Ga5As2Sb3 (space group R3m), -0.75% biaxial strain in the (0001) plane; r2SCAN; calculated band gap: 0.0 eV
Au3Cu2 (space group R-3m); MACE-MPA-0 (machine-learned potential); lowest optical phonon at the zone centre (negative if imaginary): 29.71 cm⁻¹
HgMoF$_{6}$ (space group Fm$\bar{3}$m); r2SCAN+rVV10; median energy of the optical transitions: 6.133 eV
Mn$_{2}$Ni$_{3}$ (space group R$\bar{3}$m), biaxial ε$_{∥}$ = -1.2%, (10$\bar{1}$0) plane; MEAM (force field); energy relative to the unstrained cell: 2.808 meV/atom; mean in-plane stress, positive in tension: -3.328 GPa
Ba$_{4}$Pt (space group Pm$\bar{3}$m); r2SCAN; density: 4.770 g/cm³; mean distance to the nearest neighbour: 3.452 Å; lattice constant a: 6.375 Å; mean distance from the Pt site to its 6 nearest neighbours: 3.188 Å
LaPdCuZn (space group R3m); PET-OMat-S (machine-learned potential); elastic constant C44: 20.92 GPa; Poisson's ratio (Hill average): 0.330; longitudinal speed of sound in a polycrystal: 3.730 km/s; transverse speed of sound in a polycrystal: 1.879 km/s; elastic Debye temperature: 229.6 K
CaAuIn (space group Pnma), at 1 GPa; r2SCAN; volume: 24 Å³ per atom; vs measured: CaAuIn (Pnma) at ambient pressure: volume = 23.72 Å³/atom (diffraction)
Sr$_{2}$Hg$_{3}$ZnGa$_{4}$ (space group P$\bar{4}$m2); PET-OMat-S (machine-learned potential); volume: 24 Å³ per atom